Task: estimate the DFT-r2SCAN result for Cs3ZnH5 (cesium zinc hydride) in I4/mcm, tetragonal.
Answer: cell length a 8.247 Å and unit-cell edge length c 12.21 Å

Task: estimate the DFT-r2SCAN result for a substitutional Ga impurity at the Sb site (Ga_Sb) in La3Sb (lanthanum antimonide) in Pm-3m, cubic (on 1 of 8 sublattice sites).
Answer: cell length a 4.996 Å, mean distance between the dopant and its 12 nearest neighbours 3.479 Å and relative change in volume per atom -0.362 %

Task: estimate the DFT-HSE06 result for a substitutional S impurity at the Cl site (S_Cl) in a sheet of TlOCl (on 1 of 8 sublattice sites).
Answer: cell length a 3.686 Å, lattice parameter b 4.187 Å, thickness d from the bottommost to the topmost atom 5.839 Å, mean distance between the dopant and its 2 nearest neighbours 2.615 Å and relative variation of the area per atom 0.101 %

Task: estimate the DFT-r2SCAN result for a substitutional Zn impurity at the P site (Zn_P) (site 2 of 2) in orthorhombic CdP2 (on 1 of 16 sublattice sites).
Answer: cell length a 9.905 Å, lattice parameter b 5.445 Å, unit-cell edge length c 5.241 Å, mean distance between the dopant and its 2 nearest neighbours 2.258 Å and relative change in volume per atom 0.492 %

Q: What does DFT-r2SCAN give for a substitutional Li impurity at the Cd site (Li_Cd) (site 2 of 2) in CdZnSeTe in Pm, monoclinic (on 1 of 8 sublattice sites)?
A: The cell length a is 7.054 Å, the lattice parameter b is 4.230 Å, the unit-cell edge length c is 7.560 Å, the mean distance between the dopant and its 4 nearest neighbours is 2.626 Å and the relative change in volume per atom is -1.399 %.

Q: What does DFT-PBEsol give for chalcopyrite CdSnP2 in I-42d, tetragonal?
A: The cell length a is 5.892 Å and the unit-cell edge length c is 11.54 Å.
As measured, it has a = 5.9, c = 11.518 Å (chalcopyrite, 298 K).

Q: What does DFT-r2SCAN give for intermetallic AgCu15Al4 in P4/mmm, tetragonal?
A: The cell length a is 3.647 Å and the unit-cell edge length c is 18.43 Å.

Q: What does DFT-r2SCAN give for Sn substituting for Ga (next to 2 As and 2 P) in Ga3PAs2 in C222 (16.7% Sn)?
A: The cell length a is 5.707 Å, the lattice parameter b is 17.05 Å, the unit-cell edge length c is 5.706 Å, the mean distance between the dopant and its 4 nearest neighbours is 2.614 Å and the relative change in volume per atom is 5.745 %.

Task: estimate the DFT-r2SCAN result for intermetallic HfFeRhIn in F-43m, cubic.
Answer: cell length a 6.317 Å

Q: What does DFT-r2SCAN give for a substitutional Bi impurity at the Ge site (Bi_Ge) (site 3 of 3) in Si4CGe3 in C2, monoclinic (on 1 of 24 sublattice sites)?
A: The cell length a is 11.70 Å, the lattice parameter b is 5.284 Å, the unit-cell edge length c is 10.45 Å, the mean distance between the dopant and its 4 nearest neighbours is 2.623 Å and the relative change in volume per atom is 0.971 %.

Task: estimate the DFT-r2SCAN result for In3S4 (indium sulfide) in Fd-3m, cubic.
Answer: cell length a 11.05 Å, ρ_calc 4.654 g/cm³, average distance from each atom to its closest neighbor 2.588 Å and avg. distance from S to its 4 NNs 2.643 Å
Measurements on In3S4 (Fd-3m) find a = 10.724 Å (diffraction).

Q: What does DFT-PBEsol give for a slab cut parallel to the (110) plane of intermetallic ZrTaRu (approximately 11 Å thick)?
A: The cell length a is 4.504 Å, the lattice parameter b is 10.22 Å, the average distance from each atom to its closest neighbor is 2.646 Å and the thickness d from the bottommost to the topmost atom is 9.307 Å.

Task: estimate the DFT-PBEsol result for Sn4SSeTe2 in P4mm, tetragonal.
Answer: cell length a 4.314 Å, unit-cell edge length c 12.11 Å, ρ_calc 6.195 g/cm³, average distance from each atom to its closest neighbor 2.907 Å and avg. distance from Sn to its 6 NNs 3.046 Å

Task: estimate the DFT-r2SCAN result for AgS2 in Cc.
Answer: cell length a 6.385 Å, lattice parameter b 11.13 Å and unit-cell edge length c 7.861 Å

Q: What does DFT-r2SCAN give for a substitutional In impurity at the Ge site (In_Ge) in Ti4Co7Ge6 (titanium cobalt germanide) in Im-3m, cubic (on 1 of 12 sublattice sites)?
A: The cell length a is 7.629 Å, the mean distance between the dopant and its 5 nearest neighbours is 2.541 Å and the relative change in volume per atom is 1.520 %.

Q: What does DFT-PBEsol give for O substituting for F in CsInF3 in R-3 (1 in 18)?
A: The cell length a is 6.449 Å, the unit-cell edge length c is 16.24 Å, the average distance from the dopant atom to the nearest neighboring atom is 2.033 Å and the relative change in volume per atom is -4.583 %.

Q: What does DFT-r2SCAN give for Ge substituting for Ga in InGaPSb in P3m1 (25% Ge)?
A: The cell length a is 4.277 Å, the unit-cell edge length c is 6.949 Å, the mean distance between the dopant and its 4 nearest neighbours is 2.619 Å and the relative change in volume per atom is 1.120 %.

Q: What does DFT-r2SCAN give for a substitutional In impurity at the Sn site (In_Sn) (site 1 of 2) in intermetallic Ni8AgCu4Sn3 in Pmmm, orthorhombic (on 1 of 6 sublattice sites)?
A: The cell length a is 3.835 Å, the lattice parameter b is 6.945 Å, the unit-cell edge length c is 7.663 Å, the mean distance between the dopant and its 12 nearest neighbours is 2.635 Å and the relative change in volume per atom is -0.027 %.

Task: estimate the DFT-r2SCAN result for a substitutional Au impurity at the Ir site (Au_Ir) in intermetallic Ca4Ir in Pm-3m, cubic (on 1 of 8 sublattice sites).
Answer: cell length a 5.622 Å, mean distance between the dopant and its 6 nearest neighbours 2.911 Å and relative change in volume per atom 1.481 %

Q: What does DFT-PBEsol give for a substitutional vanadium impurity at the Cd site in Cd2HgTe3 (cadmium mercury telluride) in C2, monoclinic (5.56% V-doped)?
A: The cell length a is 7.779 Å, the lattice parameter b is 4.454 Å, the unit-cell edge length c is 10.33 Å, the mean distance between the dopant and its 4 nearest neighbours is 2.786 Å and the relative change in volume per atom is -1.438 %.

Task: estimate the DFT-r2SCAN result for a substitutional Zn impurity at the Co site (Zn_Co) in intermetallic CoNiCu2 in P-6m2, hexagonal (25% Zn-doped).
Answer: cell length a 2.489 Å, unit-cell edge length c 16.70 Å, mean distance between the dopant and its 12 nearest neighbours 2.548 Å and relative change in volume per atom 1.176 %

Task: estimate the DFT-r2SCAN result for intermetallic Mo7Cr in R-3m, rhombohedral.
Answer: cell length a 8.812 Å and unit-cell edge length c 10.82 Å

Task: estimate the DFT-PBEsol result for Na2TiNi2S4 in C2/m.
Answer: cell length a 12.96 Å, lattice parameter b 3.484 Å, unit-cell edge length c 6.897 Å, ρ_calc 3.838 g/cm³, average distance from each atom to its closest neighbor 2.368 Å and interaxial angle β in the conventional cell 109.4 deg

Task: estimate the DFT-r2SCAN result for a substitutional K impurity at the Y site (K_Y) in AlB2-type YB2 (on 1 of 8 sublattice sites).
Answer: cell length a 3.294 Å, unit-cell edge length c 3.942 Å, mean distance between the dopant and its 12 nearest neighbours 2.804 Å and relative change in volume per atom 1.668 %

Task: estimate the DFT-r2SCAN result for Cd4HgSeTe4 in I-4, tetragonal.
Answer: cell length a 10.23 Å and unit-cell edge length c 6.475 Å

Task: estimate the DFT-r2SCAN result for K2AgSb (potassium silver antimonide) in Cmcm, orthorhombic.
Answer: cell length a 10.47 Å, lattice parameter b 8.359 Å and unit-cell edge length c 6.270 Å

Task: estimate the DFT-r2SCAN result for La2Zn3AlGe4 in C222.
Answer: cell length a 6.403 Å, lattice parameter b 6.450 Å and unit-cell edge length c 9.800 Å

Task: estimate the DFT-PBEsol result for intermetallic MnCo2 in Fd-3m, cubic.
Answer: cell length a 6.533 Å

Q: What does DFT-r2SCAN give for a substitutional Ag impurity at the Cd site (Ag_Cd) in BeCdGe2P4 in I-4, tetragonal (on 1 of 5 sublattice sites)?
A: The cell length a is 5.423 Å, the unit-cell edge length c is 10.74 Å, the mean distance between the dopant and its 4 nearest neighbours is 2.427 Å and the relative change in volume per atom is -0.675 %.

Task: estimate the DFT-r2SCAN result for a substitutional Ti impurity at the Zn site (Ti_Zn) in kesterite-type Cu2ZnGeS4 (on 1 of 4 sublattice sites).
Answer: cell length a 5.315 Å, unit-cell edge length c 10.61 Å, mean distance between the dopant and its 4 nearest neighbours 2.394 Å and relative change in volume per atom 1.107 %

Task: estimate the DFT-PBEsol result for a substitutional Se impurity at the Al site (Se_Al) in cubic double perovskite Sr2AlNbO6 (on 1 of 4 sublattice sites).
Answer: cell length a 7.837 Å, mean distance between the dopant and its 6 nearest neighbours 2.008 Å and relative change in volume per atom 2.807 %

Q: What does DFT-r2SCAN give for a substitutional Ga impurity at the Zn site (Ga_Zn) (site 2 of 2) in Cs2Zn3S4 (cesium zinc sulfide) in Ibam, orthorhombic (on 1 of 12 sublattice sites)?
A: The cell length a is 5.899 Å, the lattice parameter b is 11.31 Å, the unit-cell edge length c is 14.05 Å, the mean distance between the dopant and its 4 nearest neighbours is 2.515 Å and the relative change in volume per atom is 1.166 %.